arsenopyrite-type iridium pernitride; HSE; κ_L along a at 300 K (HSE06, BTE) 164.02 W/m·K; κ_lat along the b axis at 300 K from the phonon Boltzmann equation in HSE06 199.49 W/m·K; lattice thermal conductivity along the c axis at 300 K (BTE, HSE06) 178.63 W/m·K; phonon MFP at 50% of cumulative κ_L at 300 K from the HSE06 Boltzmann transport equation 393.4 nm; isotopically pure mean κ_L at 300 K (HSE06, BTE) 191.87 W/m·K; fraction of the scattering of heat-carrying phonons arising from four-phonon (4ph) processes in an HSE06 Boltzmann transport calculation at 300 K 1.5 %
La₂(SeO₃)₃ (lanthanum selenite) [P1̄]; HSE; κ_L along a at 300 K (HSE06, BTE) 1.11 W/m·K; κ_lat along the b axis at 300 K from the phonon Boltzmann equation in HSE06 1.13 W/m·K; lattice thermal conductivity along the c axis at 300 K (BTE, HSE06) 1.17 W/m·K; phonon MFP at 50% of cumulative κ_L at 300 K from the HSE06 Boltzmann transport equation 11.3 nm; isotopically pure mean κ_L at 300 K (HSE06, BTE) 1.09 W/m·K; fraction of the scattering of heat-carrying phonons arising from four-phonon (4ph) processes in an HSE06 Boltzmann transport calculation at 300 K 10.2 %
GePS [P222₁]; HSE06+D3; κ_L along a at 300 K (HSE06, BTE) 10.90 W/m·K; κ_lat along the b axis at 300 K from the phonon Boltzmann equation in HSE06 1.99 W/m·K; lattice thermal conductivity along the c axis at 300 K (BTE, HSE06) 11.50 W/m·K; fraction of the scattering of heat-carrying phonons arising from four-phonon (4ph) processes in an HSE06 Boltzmann transport calculation at 300 K 9.5 %; κ_L along the highest-κ_L direction (BTE, HSE06, 300 K) 11.50 W/m·K; phonon MFP at 50% of cumulative κ_L at 300 K from the HSE06 Boltzmann transport equation 72.7 nm
MgGeN2 [Pca21]; HSE; κ_L along a at 300 K (HSE06, BTE) 50.44 W/m·K; κ_lat along the b axis at 300 K from the phonon Boltzmann equation in HSE06 49.83 W/m·K; lattice thermal conductivity along the c axis at 300 K (BTE, HSE06) 44.91 W/m·K; phonon MFP at 50% of cumulative κ_L at 300 K from the HSE06 Boltzmann transport equation 270.3 nm; isotopically pure mean κ_L at 300 K (HSE06, BTE) 52.55 W/m·K; fraction of the scattering of heat-carrying phonons arising from four-phonon (4ph) processes in an HSE06 Boltzmann transport calculation at 300 K 1.6 %
PrVO4 [I41/a]; HSE; κ_L along a at 300 K (HSE06, BTE) 6.23 W/m·K; κ_lat along the b axis at 300 K from the phonon Boltzmann equation in HSE06 6.23 W/m·K; lattice thermal conductivity along the c axis at 300 K (BTE, HSE06) 4.62 W/m·K; phonon MFP at 50% of cumulative κ_L at 300 K from the HSE06 Boltzmann transport equation 27.4 nm; isotopically pure mean κ_L at 300 K (HSE06, BTE) 5.70 W/m·K; fraction of the scattering of heat-carrying phonons arising from four-phonon (4ph) processes in an HSE06 Boltzmann transport calculation at 300 K 4.0 %
Sc₄Zr₃O₁₂ (scandium zirconate) [P1̄]; HSE; κ_L along a at 300 K (HSE06, BTE) 3.24 W/m·K; κ_lat along the b axis at 300 K from the phonon Boltzmann equation in HSE06 3.52 W/m·K; lattice thermal conductivity along the c axis at 300 K (BTE, HSE06) 3.35 W/m·K; phonon MFP at 50% of cumulative κ_L at 300 K from the HSE06 Boltzmann transport equation 39.4 nm; isotopically pure mean κ_L at 300 K (HSE06, BTE) 3.45 W/m·K; fraction of the scattering of heat-carrying phonons arising from four-phonon (4ph) processes in an HSE06 Boltzmann transport calculation at 300 K 15.0 %
Zn₇MgO₈ [P3m1]; HSE; κ_L along a at 300 K (HSE06, BTE) 33.28 W/m·K; κ_lat along the b axis at 300 K from the phonon Boltzmann equation in HSE06 33.28 W/m·K; lattice thermal conductivity along the c axis at 300 K (BTE, HSE06) 37.09 W/m·K; phonon MFP at 50% of cumulative κ_L at 300 K from the HSE06 Boltzmann transport equation 206.7 nm; isotopically pure mean κ_L at 300 K (HSE06, BTE) 37.27 W/m·K; fraction of the scattering of heat-carrying phonons arising from four-phonon (4ph) processes in an HSE06 Boltzmann transport calculation at 300 K 8.0 %
AlZnLaP₂O [P6₃mc]; HSE; κ_L along a at 300 K (HSE06, BTE) 10.86 W/m·K; κ_lat along the b axis at 300 K from the phonon Boltzmann equation in HSE06 10.86 W/m·K; lattice thermal conductivity along the c axis at 300 K (BTE, HSE06) 6.52 W/m·K; phonon MFP at 50% of cumulative κ_L at 300 K from the HSE06 Boltzmann transport equation 97.0 nm; isotopically pure mean κ_L at 300 K (HSE06, BTE) 9.53 W/m·K; fraction of the scattering of heat-carrying phonons arising from four-phonon (4ph) processes in an HSE06 Boltzmann transport calculation at 300 K 5.4 %
AgBiS₂ (silver bismuth sulfide) [Pnma]; HSE; κ_L along a at 300 K (HSE06, BTE) 1.07 W/m·K; κ_lat along the b axis at 300 K from the phonon Boltzmann equation in HSE06 1.72 W/m·K; lattice thermal conductivity along the c axis at 300 K (BTE, HSE06) 0.73 W/m·K; phonon MFP at 50% of cumulative κ_L at 300 K from the HSE06 Boltzmann transport equation 40.4 nm; isotopically pure mean κ_L at 300 K (HSE06, BTE) 1.18 W/m·K; fraction of the scattering of heat-carrying phonons arising from four-phonon (4ph) processes in an HSE06 Boltzmann transport calculation at 300 K 19.6 %; vs lab value: AgBiS2 (alloy, Fm-3m): thermal conductivity 0.68 W/(m K) (298 K, less the electrons' part); AgBiS2 (phase not stated): thermal conductivity 0.68 W/(m K) (298 K, lattice part, n-type)
Al₆Ni₅O₁₄ [P1̄]; HSE (remark: without scattering by spins); κ_L along a at 300 K (HSE06, BTE) 13.49 W/m·K; κ_lat along the b axis at 300 K from the phonon Boltzmann equation in HSE06 15.26 W/m·K; lattice thermal conductivity along the c axis at 300 K (BTE, HSE06) 14.17 W/m·K; isotopically pure mean κ_L at 300 K (HSE06, BTE) 14.44 W/m·K; κ_L along the highest-κ_L direction (BTE, HSE06, 300 K) 15.45 W/m·K
SnHfO₄ [Pmmm]; HSE; κ_L along a at 300 K (HSE06, BTE) 21.49 W/m·K; κ_lat along the b axis at 300 K from the phonon Boltzmann equation in HSE06 24.37 W/m·K; lattice thermal conductivity along the c axis at 300 K (BTE, HSE06) 39.11 W/m·K; phonon MFP at 50% of cumulative κ_L at 300 K from the HSE06 Boltzmann transport equation 57.1 nm; isotopically pure mean κ_L at 300 K (HSE06, BTE) 28.92 W/m·K; fraction of the scattering of heat-carrying phonons arising from four-phonon (4ph) processes in an HSE06 Boltzmann transport calculation at 300 K 4.1 %
TiPt₂O₆ [Pbcn]; HSE; κ_L along a at 300 K (HSE06, BTE) 13.56 W/m·K; κ_lat along the b axis at 300 K from the phonon Boltzmann equation in HSE06 22.11 W/m·K; lattice thermal conductivity along the c axis at 300 K (BTE, HSE06) 28.38 W/m·K; phonon MFP at 50% of cumulative κ_L at 300 K from the HSE06 Boltzmann transport equation 115.5 nm; isotopically pure mean κ_L at 300 K (HSE06, BTE) 21.55 W/m·K; fraction of the scattering of heat-carrying phonons arising from four-phonon (4ph) processes in an HSE06 Boltzmann transport calculation at 300 K 3.6 %